Calculated properties

[LDA] Hf2SeTe3 (P3m1), on the lattice of Mo2SeTe3: D(E) averaged from about 0.2 eV below to about 0.2 eV above E_F = 0.767 states/eV per atom
[GFN1-xTB (tight binding)] trigonal Ge₃C (P3m1), biaxially strained by +1.6% in the (0001) plane, cell otherwise fixed: D(E) averaged from about 0.2 eV below to about 0.2 eV above E_F = 0.141 states/eV per atom, energy difference ΔE with respect to the unstrained lattice = 6.126 meV atom⁻¹, mean biaxial stress (tension positive) = 3.095 GPa
[LDA] orthorhombic TiScN₂ (Pmmn): D(E) averaged from about 0.2 eV below to about 0.2 eV above E_F = 0.301 states/eV per atom
[PBE] monoclinic TiZrHf₂Si₄ (Pm), (001)-plane biaxial strain: +4.5%: D(E) averaged from about 0.2 eV below to about 0.2 eV above E_F = 0.305 states/eV per atom
[PBEsol] hexagonal FeMnIn₂O₆ (P-6m2): D(E) averaged from about 0.2 eV below to about 0.2 eV above E_F = 0.205 states/eV per atom, electron spin polarization in an energy window around E_F = 0.58 %, highest spin moment of any atom = 3.889 Bohr magnetons
[PW91] fct FePt: D(E) averaged from about 0.2 eV below to about 0.2 eV above E_F = 0.666 states/eV per atom, average Fermi velocity = 5.058 10⁵ m/s, electron spin polarization in an energy window around E_F = -40.65 %, highest spin moment of any atom = 2.905 Bohr magnetons; vs experiment: ordered moment = 2.8 μB (for Fe, by neutron diffraction, on a bulk sample)
[r2SCAN+rVV10] tetragonal BiLi₂PO₆ (P4/m), under 6 GPa pressure: D(E) averaged from about 0.2 eV below to about 0.2 eV above E_F = 0.319 states/eV per atom
[LDA] rutile-type WO₂, (001)-plane biaxial strain: +1.5%: D(E) averaged from about 0.2 eV below to about 0.2 eV above E_F = 0.238 states/eV per atom, energy difference ΔE with respect to the unstrained lattice = 10.54 meV atom⁻¹, mean biaxial stress (tension positive) = 10.54 GPa
[AM05] AgInTe2 (R3m), -0.8% biaxial strain in the (11-20) plane: D(E) averaged from about 0.2 eV below to about 0.2 eV above E_F = 0.447 states/eV per atom, average Fermi velocity = 6.126 10⁵ m/s, energy difference ΔE with respect to the unstrained lattice = 0.482 meV atom⁻¹, mean biaxial stress (tension positive) = -0.423 GPa
[PBEsol] ZrVWC2 (R3m): D(E) averaged from about 0.2 eV below to about 0.2 eV above E_F = 0.333 states/eV per atom, Drude plasma energy ħω_p averaged over directions = 4.157 eV, ω_p (basal plane) = 4.164 eV, Drude plasma frequency for light polarized along c = 4.145 eV, orientationally averaged ρλ figure of merit = 15.08 10⁻¹⁶ Ω m², basal-plane ρλ = 15.07 10⁻¹⁶ Ω m²
[LDA] cubic Laves phase Rh₂Y, (001)-plane biaxial strain: -2.25% (remark: doubtful: the k-mesh, or the interpolation on it, may be too coarse): D(E) averaged from about 0.2 eV below to about 0.2 eV above E_F = 0.553 states/eV per atom
[LDA] Zr5C2N3 (R-3m), +2.4% biaxial strain in the (0001) plane, other dimensions held: D(E) averaged from about 0.2 eV below to about 0.2 eV above E_F = 0.256 states/eV per atom
[r2SCAN] Hf2NbN3 (I4/mmm), +2.4% uniaxial strain along [001]: D(E) averaged from about 0.2 eV below to about 0.2 eV above E_F = 0.286 states/eV per atom, uniaxial normal stress (compression negative) = 11.26 GPa
[revPBE] trigonal Ga₂NP (P3m1): D(E) averaged from about 0.2 eV below to about 0.2 eV above E_F = 0.081 states/eV per atom
[WC] MnFePd3Ni3 (P-4m2): D(E) averaged from about 0.2 eV below to about 0.2 eV above E_F = 0.724 states/eV per atom, electron spin polarization in an energy window around E_F = -38.28 %, highest spin moment of any atom = 3.386 Bohr magnetons
[PBE] orthorhombic Al₃Ru₂Ti₃ (Pmm2): D(E) averaged from about 0.2 eV below to about 0.2 eV above E_F = 0.811 states/eV per atom, electron spin polarization in an energy window around E_F = -2.93 %, highest spin moment of any atom = 0.243 Bohr magnetons